Simulation summary

We ran evGW0 on germanium (Ge) and found that its computed Eg is 0.84 eV.
When the titanium tantalum selenide TiTaSe4 (space group No. 10) is calculated with optB86b-vdW, the computed Eg is 0.00 eV.
When Cu2CdSiS4 (space group Pmn21) is calculated with HSE06 with spin-orbit coupling, the computed Eg is 2.33 eV. Experimentally, Cu2CdSiS4 (Pmn21) has a band gap of 2.45 eV (orthorhombic).
We ran HSE06 on BaLa2O4 (space group Fd-3m) and found that its computed Eg is 4.87 eV.
When the vanadium gallium carbide V5GaC2 (space group No. 194) is calculated with r2SCAN, the computed Eg is 0.00 eV.
When Zn2Ge3O8 (space group No. 212) is calculated with an optimally tuned hybrid with spin-orbit coupling, the computed Eg is 5.56 eV.
When gallium borate (GaBO3) (space group No. 152) is calculated with HSE06, the computed Eg is 5.83 eV.
When the holmium indium sulfide HoInS2 (space group No. 166) is calculated with r2SCAN+rVV10 (remark: 4f levels left out), the computed Eg is 1.15 eV.
When GaTiTaO6 (space group P42nm) is calculated with HSE06, the computed Eg is 3.52 eV.
When SrCaSn (space group Pnma) is calculated with HSE06+D3, the computed Eg is 0.55 eV.
When Ag2PbGeS4 (space group No. 40) is calculated with HSE06, the computed Eg is 2.31 eV. As measured, Ag2PbGeS4 (Ama2) has a band gap of 1.82 eV (absorption onset).
We ran DD-r2SCANH with spin-orbit coupling on Al2GeO5 (space group No. 58) and found that its computed Eg is 7.82 eV.